Simulation summary

Crystal & Space group & System & Method & Remark & Result & experiment \\
\hline
cubic AgCo & Pm-3m & - & MACE-MPA-0 (machine-learned potential) & without LO-TO splitting & highest phonon wavenumber at q = 0 (without LO–TO splitting) 178 1/cm & - \\
AlTaO4 & P-4m2 & at 8 GPa & PBE & - & lattice parameter a 3.383 Å; c 5.085 Å; calculated density 7.757 g/cm³; mean nearest-neighbour distance 1.911 Å; shortest O–X distance (X in the first shell) 1.910 Å; longest O–X distance (X = first-shell neighbor) 1.913 Å & AlTaO4 (alumotantite, Pbcn) at ambient pressure: density 7.47 g/cm³ \\
TiTaCN & R3m & - & PW91 & - & volume per atom 10.6 Å3/atom & - \\
VSn2Se6 & - & nanosheet, biaxial in-plane strain ε = +3% & LDA & - & net spin moment 0.08 μB per atom & - \\
tetragonal HBr & I4mm & - & LDA+SOC & - & computed bandgap 3.60 eV & - \\
Hf3TiN4 & Imm2 & - & LDA & - & volume per atom 10.7 Å3/atom & - \\
SnSi4 & Cm & -1% biaxial strain in the (010) plane & PBE & - & longest Sn–X distance (X = first-shell neighbor) 2.600 Å; strain along the (010) plane normal 0.519 % & - \\
MgZn2O3 & Cm & Cm order with 39% unlike pairs & HSE06@PBE & - & computed bandgap 3.28 eV & MgZn2O3 (alloy, P63mc): band gap 3.99 eV (film, optical transmission) \\
ZrMoSe4 & P-6m2 & - & rev-vdW-DF2 & - & formation enthalpy -0.88 eV atom⁻¹ & - \\
cubic BiCsO3 & Pm-3m & -2.4% [001] uniaxial strain & PET-OMat-S (machine-learned potential) & - & strain energy per atom 5.515 meV atom⁻¹; stress along the uniaxial loading direction (positive for tension) -4.448 GPa & - \\
hexagonal PbMn6Ge & P-6m2 & - & optB86b-vdW & - & net spin moment 1.20 μB per atom & - \\
In6As5Sb & P3m1 & -4.5% biaxial strain in the (11-20) plane, other dimensions held & PET-OMat-S (machine-learned potential) & - & strain energy per atom 46.77 meV atom⁻¹; direction-averaged in-plane stress σ_ip (positive for tension) -5.927 GPa & - \\
In2Te3 & - & sheet, on the lattice of Sb2Te3 & LDA & doubtful & near-Fermi-level density of states (DOS, window half-width ≈ 0.2 eV) 0.423 states/eV per atom & - \\
hexagonal ZrN & P63/mmc & - & PBE & - & lattice parameter a 3.193 Å; c 5.493 Å; calculated density 7.207 g/cm³; mean nearest-neighbour distance 2.299 Å & ZrN (cubic, Fm-3m): density 7.32 g/cm³ (293 K) \\
trigonal NaRbSeO4 & P-3m1 & - & PBEsol & - & electron band mass 0.51 mₑ & - \\
orthorhombic ordered Hf0.25Zr0.5Ti0.25O2 & C222 & -3% biaxial strain parallel to (001) & PBEsol & - & longest Ti–X distance (X = first-shell neighbor) 1.982 Å; strain along the (001) plane normal 3.681 % & - \\
In5AsSb4 & P4/mmm & - & PW91 & - & computed bandgap 0.00 eV & - \\
thortveitite-type In2Si2O7 & - & +2.25% biaxial strain parallel to (100) & AM05 & doubtful & hole effective mass m_h* harmonically averaged over directions 2.119 mₑ & - \\
hexagonal HfSiC2 & P63mc & - & PET-OMAD-S (machine-learned potential) & without LO-TO splitting & highest phonon wavenumber at q = 0 (without LO–TO splitting) 800 1/cm & - \\
rhombohedral AlYO3 & R-3c & - & PBEsol & - & volume per atom 10.0 Å3/atom & AlYO3 (P63/mmc): volume 12.34 Å³/atom (diffraction) \\
monoclinic ordered GeSn1.5Si0.5N4 & Pm & - & PBE & - & electron band mass 0.18 mₑ & - \\
MgAg2 & Immm & -2.25% uniaxial strain along [001] & LDA & - & volume per atom 16.5 Å3/atom & - \\
orthorhombic AlCuCoHf & Pmm2 & at the lattice parameters of TiCoCuAl & SCAN & - & near-Fermi-level density of states (DOS, window half-width ≈ 0.2 eV) 0.551 states/eV per atom; average v_F 4.405 10⁵ m/s & - \\
trigonal NiCo2Fe3 & P-3m1 & - & MACE-MPA-0 (machine-learned potential) & - & single-crystal elastic constant C44 68.06 GPa; polycrystalline Poisson's ratio ν (Hill average) 0.321; speed of sound (longitudinal, polycrystalline) 6.015 km/s; transverse wave speed c_T in a polycrystalline solid 3.091 km/s; Debye characteristic temperature from elastic data 454.1 K & - \\
InSb3Se3Te3 & - & nanosheet & r²SCAN & - & computed bandgap 0.66 eV & - \\
tetragonal Cu3AsSe4 & I-42m & -1% biaxial strain parallel to (001) & PET-OMat-S (machine-learned potential) & - & strain energy per atom 0.957 meV atom⁻¹; direction-averaged in-plane stress σ_ip (positive for tension) -0.687 GPa & - \\
Cu3Au-type MnNi3 & - & - & PBE & - & net spin moment 1.18 μB per atom & saturation moment per atom 1.015 μB (ordered, annealed 3 weeks at 470 C, extrapolated to infinite field and 0 K, specific magnetization) \\
FePtGe2 & P21 & +1.2% biaxial strain in the (001) plane & r²SCAN & - & largest on-site spin moment 2.386 Bohr magnetons & - \\
monoclinic AlSc2YN4 & C2 & ε_biax = +1.5% in the (100) plane, all other strains zero & PBEsol & - & mean nearest-neighbour distance 2.172 Å; shortest Sc–X distance (X in the first shell) 2.151 Å; longest Sc–X distance (X = first-shell neighbor) 2.356 Å & - \\
monoclinic NbNi4Li3O8 & C2/m & nonmagnetic calculation & PBEsol & - & near-Fermi-level density of states (DOS, window half-width ≈ 0.4 eV) 0.419 states/eV per atom & - \\
monoclinic Ge2Sc2S2Te3 & Cm & P = 3 GPa & HSE06 & - & computed minimum direct energy gap 0.988 eV & - \\
orthorhombic RuCoHfSi2 & Cmme & - & r²SCAN & - & formation enthalpy -0.71 eV atom⁻¹ & - \\